Calculated properties

Ti6O (space group P-31m), +1% biaxial strain in the (11-20) plane by DFT-PBEsol (remark: without LO-TO splitting) => top zone-centre optical mode 514 cm^-1
BaCdOS (space group P6$_{3}$mc, #186) by PBEsol+U (remark: without LO-TO splitting) => top zone-centre optical mode 512 cm^-1
NaBO2 (space group Cmc21) by PET-OMat-S+D3(BJ) (machine-learned potential) (remark: doubtful: it relaxed to a cell whose proportions differ from the given one's by over 8%; without LO-TO splitting) => top zone-centre optical mode 1436 cm^-1
AuCN (space group R3m, #160) by PBEsol+D3(BJ) (remark: doubtful: it relaxed to a cell whose proportions differ from the given one's by over 8%; without LO-TO splitting) => top zone-centre optical mode 2231 cm^-1 [lab value: AuCN (P6mm): highest zone-centre phonon 2236 cm⁻¹ (powder, infrared spectroscopy)]
Ca$_{2}$SiO$_{4}$ (space group Fddd, #70) by DFT-PBEsol (remark: without LO-TO splitting) => top zone-centre optical mode 909 cm^-1
In$_{2}$H$_{2}$O$_{2}$SeS (space group Pm, #6) by DFT (r2SCAN) (remark: without LO-TO splitting) => top zone-centre optical mode 3538 cm^-1
1T-PtS2 (space group P-3m1), +2.25% shear strain between [1-100] and [0001] by rev-vdW-DF2 (remark: without LO-TO splitting) => top zone-centre optical mode 334 cm^-1 [lab value: PtS2 (P-3m1): highest zone-centre phonon 343 cm⁻¹ (film, Raman)]
SrIn2O4 (space group Fd-3m) by DFT (r2SCAN) (remark: without LO-TO splitting) => top zone-centre optical mode 599 cm^-1
LiCuInAlTe$_{4}$ (space group I$\bar{4}$, #82), uniaxial [110] strain of +3% by DFT (r2SCAN) (remark: without LO-TO splitting) => top zone-centre optical mode 341 cm^-1
KMnF$_{2}$Cl$_{2}$ (space group P4/mmm, #123) by DFT-PBEsol (remark: without LO-TO splitting) => top zone-centre optical mode 460 cm^-1
KNaCu$_{2}$Se$_{2}$ (space group P$\bar{3}$m1, #164) by hybrid DFT (HSE06) (remark: without LO-TO splitting) => top zone-centre optical mode 192 cm^-1
beta-BeO, uniaxial [110] strain of +2%, laterally clamped by DFT (r2SCAN) (remark: without LO-TO splitting) => top zone-centre optical mode 985 cm^-1 [lab value: unstrained BeO (bromellite, P63mc): highest zone-centre phonon 1097 cm⁻¹ (Raman)]
CdI2-type GeI2 (space group P-3m1), +1.5% biaxial strain in the (0001) plane, other dimensions held by rVV10 (remark: without LO-TO splitting) => top zone-centre optical mode 156 cm^-1
Sr2FeO2Cl2 (space group I4/mmm) by DFT-PBEsol (remark: without LO-TO splitting) => top zone-centre optical mode 525 cm^-1
TaCu$_{3}$ (space group Pm$\bar{3}$m, #221), fixed TaCo$_{3}$ cell by DFT-PBEsol (remark: without LO-TO splitting) => top zone-centre optical mode 256 cm^-1
Al$_{4}$P$_{2}$AsSb (space group R3m, #160), +3% isotropic strain within the (0001) plane by DFT (r2SCAN) (remark: without LO-TO splitting) => top zone-centre optical mode 432 cm^-1